| compound | symmetry | case | method | volume per atom [Å3/atom] | experiment |
|---|---|---|---|---|---|
| Ba2Zn | #140 | - | PET-MAD-S 1.6 (machine-learned potential) | 43.4 | - |
| MgHg4S4Se | R3m | - | BEEF-vdW | 27.7 | - |
| Ba2MgInZn2Ga4 | #21 | -1.5% biaxial strain in the (001) plane | HSE06 | 23.6 | - |
| ordered GaSe0.5S0.5 | #156 | +1% uniaxial strain along [1-100] | HSE06+D3(BJ) | 22.3 | - |
| AgScZr2 | #25 | - | OFR2 | 21.2 | - |
| Cu2SnS3 | Imm2 | - | r²SCAN | 20.0 | Cu2SnS3 (Cc): volume 20.06 Å³/atom (293 K, diffraction) |
| YAgGa2Al | #22 | - | PET-OMat-S (machine-learned potential) | 19.3 | - |
| SrRuP | #129 | -2.4% biaxial strain in the (001) plane | PBEsol | 22.9 | - |
| Zn2CdHg3O6 | #1 | - | MACE-MPA-0+D3(BJ) (machine-learned potential) | 15.6 | - |
| Zn6MgS6Se | #160 | - | r²SCAN | 20.4 | - |
| ordered Al0.5Ga0.5Sb0.75As0.25 | #156 | - | SevenNet-0 (machine-learned potential) | 28.4 | - |
| Ni2CuAl2 | #156 | - | PET-OMat-S (machine-learned potential) | 13.4 | - |
| MnNiO2 | #65 | at 8 GPa | r²SCAN | 9.6 | - |
| In5As2PSO2 | Pmm2 | - | N12 | 25.5 | - |
| YSc6InN8 | #65 | - | PET-MAD-S 1.6 (machine-learned potential) | 11.9 | - |
| LiAuSn | #194 | - | r²SCAN | 19.4 | volume 19.01 Å³/atom (diffraction) |
| Pt4NiAu | P4/mmm | - | EAM (force field) | 14.6 | - |
| Hf2W3 | #166 | - | HSE06 | 17.7 | - |
| InAl3P2As2 | P3m1 | - | r²SCAN | 23.0 | - |
| Lu4S4TeSe | C2/m | - | r²SCAN | 26.9 | - |
| MgCu2SiSe3Te | #8 | - | HSE06 | 23.6 | - |
| bismuth oxysulphide (Bi2O2S) | #164 | +2% biaxial strain in the (0001) plane | PBEsol | 18.6 | - |
| ordered Mg0.5Hg0.5Te | #12 | - | MACE-MPA-0 (machine-learned potential) | 31.5 | - |
| InBNP | #156 | at 7.5 GPa | r²SCAN | 13.2 | - |